As measured, unstrained PdTe (P63/mmc) has a volume of 21.17 Å³/atom (diffraction). When kotulskite (PdTe) (P63/mmc) (+1.5% biaxial strain in the (0001) plane) is calculated with MACE-MPA-0 (machine-learned potential), the average volume per atom is 22.7 Å³ per atom.

We ran GGA-PBEsol on ceria (cerium(IV) oxide) (Fm-3m) (remark: doubtful) and found that its average electron effective mass is 3.15 mₑ.

In the lab, unstrained BP (F-43m) shows a volume of 11.77 Å³/atom (diffraction). When cubic boron monophosphide (under uniaxial strain of -0.5% in the [110] direction) is calculated with PBEsol+D3(BJ), the average volume per atom is 11.3 Å³ per atom.

Experiment gives unstrained SrSe (Fm-3m) a band gap of 3.81 eV (single crystal, optical spectra). We ran GLLB-SC on rock-salt strontium monoselenide (applied [001]–[110] shear of +2.25%) and found that its calculated bandgap energy is 4.21 eV.

We ran r²SCAN on rhombohedral ordered Ga0.5Al0.5N (R-3m) (remark: doubtful) and found that its directional harmonic mean hole mass ⟨1/mh*⟩⁻¹ is 0.851 mₑ.

We ran EAM (force field) on cubic MoNi (Pm-3m) (remark: doubtful: the cell is unstable against strain in DFT) and found that its bulk modulus B is 186 GPa.

When rutile germanium oxide ((001)-plane biaxial strain: +0.5%) is calculated with PBEsol on HSE06 bands + SOC, the 300 K electron mobility averaged over x, y and z is 384.1 cm²/(V s), the average electron mobility in the strained plane at 300 K is 339.9 cm²/(V s) and the out-of-plane electron mobility at 300 K under in-plane strain is 472.6 cm²/(V s).

When monoclinic ordered CdTe0.5Se0.5 (Cm) is calculated with LDA, the average volume per atom is 29.7 Å³ per atom.

We ran r²SCAN on trigonal MoTaN (P3m1) (lattice fixed to that of HfMoN) and found that its near-Fermi-level density of states (DOS, window half-width ≈ 0.2 eV) is 0.668 states/eV per atom, its mean Fermi velocity ⟨vF⟩ is 5.167 10⁵ m/s, its isotropically averaged Drude plasma energy is 6.208 eV, its Drude ħω_p (ab-plane component) is 5.991 eV, its free-carrier plasma energy in the c direction is 6.620 eV and its ρ × λ (directional average) is 7.358 10⁻¹⁶ Ω m².

When Cs3KF4 (Pm-3m) is calculated with GGA-PBEsol, the formation energy from the elements is -2.65 eV/atom.

We ran PET-MAD-S 1.6+D3(BJ) (machine-learned potential) on tetragonal ordered Sc0.5Al0.5N (P-4m2) (-2.4% biaxial strain parallel to (001), zero out-of-plane strain) and found that its elastic strain energy is 16.90 meV per atom and its mean biaxial stress (tension positive) is -9.710 GPa.

We ran GGA-PBEsol on tetragonal Al3P2Sb (I-4m2) ((001)-plane biaxial strain: +1.6%) and found that its minimum optical phonon frequency ω_min at the Γ point (imaginary modes negative) is 79.89 cm^-1.

We ran r²SCAN on hexagonal Al5W (P6_322) (remark: doubtful: it includes the strain energy of another functional's geometry) and found that its formation energy from the elements is -0.18 eV/atom.

When TaAl (Pm-3m) is calculated with GGA-PBE, the near-Fermi-level density of states (DOS, window half-width ≈ 0.2 eV) is 0.934 states/eV per atom.

We ran revPBE on C15 BiAu2 and found that its near-Fermi-level density of states (DOS, window half-width ≈ 0.4 eV) is 0.259 states/eV per atom.

We ran LDA on rhombohedral ordered Sc0.5Ga0.5N (R-3m) and found that its average volume per atom is 10.1 Å³ per atom.

When cubic caesium auride (Pm-3m) (under uniaxial strain of -1.2% in the [001] direction) is calculated with GGA-PBE, the directional harmonic mean hole mass ⟨1/mh*⟩⁻¹ is 0.148 mₑ.

We ran GGA-PBEsol on PbSb2O6 (P-31m) (-1% biaxial strain in the (0001) plane) and found that its directional harmonic mean hole mass ⟨1/mh*⟩⁻¹ is 0.657 mₑ, its elastic strain energy is 2.648 meV per atom and its mean biaxial stress (tension positive) is -2.743 GPa.

When cubic diberyllium carbide (Fm-3m) (at a pressure of 20 GPa) is calculated with HSE, the calculated bandgap energy is 2.00 eV.

We ran MACE-MPA-0 (machine-learned potential) on trigonal Sn2CuAu (P-3m1) and found that its minimum optical phonon frequency ω_min at the Γ point (imaginary modes negative) is 72.40 cm^-1.

When β-brass (ZnCu) (Pm-3m) (+2% biaxial strain parallel to (111), zero out-of-plane strain) is calculated with GGA-PBEsol, the near-Fermi-level density of states (DOS, window half-width ≈ 0.2 eV) is 0.250 states/eV per atom, the mean Fermi velocity ⟨vF⟩ is 13.27 10⁵ m/s, the isotropically averaged Drude plasma energy is 9.649 eV, the Drude ħω_p (ab-plane component) is 9.640 eV, the free-carrier plasma energy in the c direction is 9.669 eV and the ρ × λ (directional average) is 7.145 10⁻¹⁶ Ω m².

When trigonal Al2CuRh (P3m1) is calculated with WC (remark: doubtful), the near-Fermi-level density of states (DOS, window half-width ≈ 0.2 eV) is 0.462 states/eV per atom.

When trigonal AlGaInN3 (P3m1) is calculated with GGA-PBEsol, the bulk modulus B is 169 GPa.

Measurements on AlF3 (R-3c) find a band gap of 11.0 eV (approximate value). When α-AlF3 (R-3c) is calculated with GW (G0W0 from PBE), the calculated bandgap energy is 12.54 eV.

We ran r²SCAN on ZrSiC2 (P3m1) (-3% biaxial strain in the (0001) plane) and found that its unit cell dimension a is 3.277 angstrom, its lattice constant c is 5.558 angstrom, its crystallographic density Dx is 4.605 g/cm3, its average nearest-neighbor distance is 1.944 angstrom, its shortest center-to-vertex distance in the Si coordination polyhedron is 1.861 angstrom and its maximum distance from Si to its first-shell neighbors is 1.966 angstrom.

When rhombohedral ordered Ga0.25Al0.75N (R-3m) is calculated with GGA-PBEsol (remark: without LO-TO splitting), the highest optical phonon frequency at Γ is 807 cm^-1.

We ran GGA-PBE on Li3Al2 (R-3m) and found that its average volume per atom is 16.2 Å³ per atom.

When tetragonal LiHf2 (I4/mmm) is calculated with GGA-PBEsol, the minimum optical phonon frequency ω_min at the Γ point (imaginary modes negative) is 128.4 cm^-1.

We ran GGA-PBEsol on perovskite-type Rh3YB and found that its bulk modulus B is 203 GPa.

We ran PET-OMat-S (machine-learned potential) on tetragonal AlPtTi2 (I4/mmm) and found that its formation energy from the elements is -0.69 eV/atom.

We ran GGA-PBEsol on tetragonal ordered In0.75Ga0.25P (P-4m2) and found that its unit cell dimension a is 4.073 angstrom, its lattice constant c is 11.57 angstrom, its crystallographic density Dx is 4.655 g/cm3 and its average nearest-neighbor distance is 2.482 angstrom.

When hexagonal Cu2TaZr (P-6m2) is calculated with vdW-DF-cx (remark: doubtful), the mean Fermi velocity ⟨vF⟩ is 3.333 10⁵ m/s.